First-principles data

compound; symmetry; system; method; mean atomic volume [Å^3/atom]; measured
gallium antimonide-I; -; at 2 GPa; MS2; 28; -
tantalum; Im-3m, cubic; -; DFT-r2SCAN; 18; volume = 18.01 Å³/atom (diffraction)
A15 Nb3Sb; -; at 6 GPa; WC; 17; Nb3Sb (Pm-3n) at ambient pressure: volume = 18.24 Å³/atom (diffraction)
B3 beryllium sulfide; -; -; DFT-PBE; 15; -
ZnGa2; Fm-3m; -; MACE-MPA-0 (machine-learned potential); 19; -
cubic KTO; -; at 10 GPa; LAK; 12; KTaO3 (Pm-3m) at ambient pressure: volume = 12.69 Å³/atom (298 K, diffraction)
fcc platinum; -; -; GFN1-xTB (tight binding); 17; volume = 15.09 Å³/atom (diffraction)
CrB-type nickel monoboride; -; -3.6% biaxial strain in the (100) plane; DFT-r2SCAN; 8; unstrained NiB (Cmcm): volume = 8.02 Å³/atom (diffraction)
AlB2-type ZrB2; P6/mmm; -; DFT-r2SCAN; 10; volume = 10.18 Å³/atom (diffraction)
zinc-blende gallium arsenide; -; at 1 GPa; GFN1-xTB (tight binding); 24; GaAs (F-43m) at ambient pressure: volume = 22.59 Å³/atom (diffraction)
lithium cyanamide; I4/mmm, tetragonal; at 6 GPa; PW91; 11; Li2CN2 (I4/mmm) at ambient pressure: volume = 11.78 Å³/atom (diffraction)
calcium metagermanate; R-3c, rhombohedral; -; SevenNet-l3i5 (machine-learned potential); 15; CaGeO3 (Pnma): volume = 10.32 Å³/atom (diffraction)
B2 CoGa; Pm-3m, cubic; -; DFT-PBEsol; 11; volume = 11.92 Å³/atom (diffraction)
Co3NiSi8; Pm-3m, cubic; -; PET-OMAD-S (machine-learned potential); 13; -
zinc-blende cadmium telluride; -; at 4 GPa; DFT-PBEsol; 32; CdTe (F-43m) at ambient pressure: volume = 34.01 Å³/atom (diffraction)
B1 strontium sulfide; -; +3.6% uniaxial strain along [111]; DFT-r2SCAN; 28; unstrained SrS (Fm-3m): volume = 27.14 Å³/atom (diffraction)
2H-germanium carbide; -; at 3 GPa; GFN1-xTB (tight binding); 12; -
ordered Si0.5Ge0.25Sn0.25; Fmm2, orthorhombic; -1.5% uniaxial strain along [010]; GFN1-xTB (tight binding); 26; -
C15 ZrMo2; Fd-3m; +2.4% biaxial strain in the (001) plane; DFT-PBEsol; 18; unstrained ZrMo2 (Fd-3m): volume = 17.92 Å³/atom (diffraction)
cristobalite-type boron arsenate; -; -; r2SCAN+rVV10; 11; volume = 11.26 Å³/atom (diffraction)
AuCd-type MoPt; -; +0.75% biaxial strain in the (010) plane; MEAM (force field); 15; -
alpha-magnesium antimonide; -; -; PET-MAD-S 1.6+D3(BJ) (machine-learned potential); 26; volume = 26.18 Å³/atom (diffraction)
TiW2; I4/mmm; -; r2SCAN+rVV10; 16; -
ordered AlSb0.25P0.75; P-43m, cubic; -; DFT-PBEsol; 22; -